At the HSE06 level, tetragonal Ga2Te2Se in No. 109 shows a computed bandgap energy of 1.72 eV. Experimentally, Ga2Te2Se (defect zincblende, vacancies without long-range order, F-43m) has a band gap of 1.27 eV (optical transmission and reflectance).
According to HSE06, monoclinic Al3BN2Sb2 in No. 8 has a computed bandgap energy of 0.00 eV.